InGaAlN3 [Cmc2_1, orthorhombic], +0.5% isotropic strain within the (010) plane
functional: CHGNet 0.3.0 (machine-learned potential)
volume per atom: 12.7 Å^3/atom

CoPt2Ni3Si6 [P4mm], -1% biaxial strain in the (001) plane
functional: SevenNet-l3i5 (machine-learned potential)
remark: doubtful: it relaxed to a cell whose proportions differ from the given one's by over 8%
volume per atom: 12.4 Å^3/atom

ZrSi2O6 [C222], +3% biaxial strain in the (010) plane
functional: PBE
volume per atom: 17.8 Å^3/atom

MgZnAl4O8 [F-43m, cubic], +0.75% isotropic strain within the (111) plane
functional: CHGNet 0.3.0 (machine-learned potential)
volume per atom: 9.8 Å^3/atom

tetragonal BaNi2As2, under uniaxial strain of +1% in the [001] direction
functional: MACE-MPA-0 (machine-learned potential)
volume per atom: 20.3 Å^3/atom

In2GaAlP4 [P-4m2]
functional: PBEsol
volume per atom: 22.7 Å^3/atom

ZnCdO2 [P4/mmm, tetragonal], +2.4% isotropic strain within the (100) plane
functional: MACE-MPA-0 (machine-learned potential)
volume per atom: 12.4 Å^3/atom

WGeSiO6 [P2, monoclinic]
functional: MACE-MPA-0 (machine-learned potential)
volume per atom: 17.5 Å^3/atom

Sb2Se2Te [R-3m, rhombohedral], +2% isotropic strain within the (0001) plane
functional: LDA
volume per atom: 27.3 Å^3/atom
expt.: unstrained Sb2Se2Te (R3m): volume = 28.79 Å³/atom (diffraction)

rutile NiF2 [P4_2/mnm, tetragonal]
functional: AM05
remark: doubtful
volume per atom: 10.7 Å^3/atom
expt.: volume = 11.11 Å³/atom (diffraction)

Ti2PbCN2 [P3m1, trigonal]
functional: PBEsol
volume per atom: 12.2 Å^3/atom

InTiO3 [Pm-3m, cubic]
functional: r²SCAN
volume per atom: 11.7 Å^3/atom

AuSbS2 [P3m1, trigonal], at p = 0.5 GPa
functional: PW91
volume per atom: 26.5 Å^3/atom

Li2IrCd [F-43m, cubic]
functional: PET-OMAD-S (machine-learned potential)
volume per atom: 15.0 Å^3/atom

GeSnSTe [P4/mmm, tetragonal], at p = 1 GPa
functional: rev-vdW-DF2
volume per atom: 25.5 Å^3/atom

SnMoSe2Te2 [P-6m2]
functional: PBE+D3(BJ)
volume per atom: 23.9 Å^3/atom